At the r2SCAN+SOC level, the (1 0 0) surface of Sc4AsTe3 [I4/mmm] (t_film = 5.7 Å) shows a DOS near EF (about ±0.2 eV) of 0.696 states/eV per atom.
According to DFT-PBEsol, Sn substituting for Si (site 1 of 3) in Mg9Si5 [P63/m] (1 in 10) has a DOS near EF (about ±0.4 eV) of 0.147 states/eV per atom.
According to PBE0, YScSe2O6F2 [Pm] has a calculated Eg of 6.1 eV.
At the DFT-HSE06 level, the (001) surface of BeP2 [P21/c] (6.9 Å film) shows a γ_surf of 1.1 J m⁻².
At the DFT-PBEsol level, Be2Ag4SiGeTe8 [Amm2] shows a mass per unit volume of 5.882 g/cm³, a mean NN distance of 2.547 Å, an a of 8.320 Å, a lattice parameter b of 8.324 Å, a c of 12.81 Å and a Si–neighbour distance averaged over the 4 closest atoms of 2.571 Å.
According to optPBE-vdW, the (1 0 0) surface of Hf2IrSi2 [P4/mbm] (t_film = 6.2 Å) (remark: doubtful: it includes the strain energy of another functional's geometry) has a γ_surf of 2.1 J m⁻².
According to DFT-PBEsol, Ba3La2Y2O9 [R3] has a volume per atom of 18 Å3/atom.
According to DFT-r2SCAN, a neutral N vacancy in Co3PdN [Pm-3m] (40-atom cell) has an average outward displacement of the defect's nearest neighbors of -0.129 Å and a displacement d_max of the most displaced host atom of 0.129 Å.
According to DFT-HSE06, the (0 0 1) surface of MgRhZn [I4/mmm] (t_film = 20.4 Å) has a calculated Eg of 0.0 eV.
According to DFT-r2SCAN, Al_Se (3-fold site) in Bi2Se3O10 [C2/c] (1 of 6 replaced) has a calculated widest band gap in the vicinity of the Fermi level of 3.373 eV and a calculated ε(lowest unoccupied) − ε(highest occupied) of 0.525 eV.
Experiment gives bulk Cu2SiS3 (Cc) a band gap of 2.56 eV (powder). At the HSE12s level, the (010) surface of Cu2SiS3 [Fdd2] (5.5 Å film) shows a calculated minimum direct band gap of 1.749 eV.
According to DFT-PBEsol, Zr2TiCu [P4/mmm] (remark: without LO-TO splitting) has an ω_max(Γ) of 239 cm⁻¹.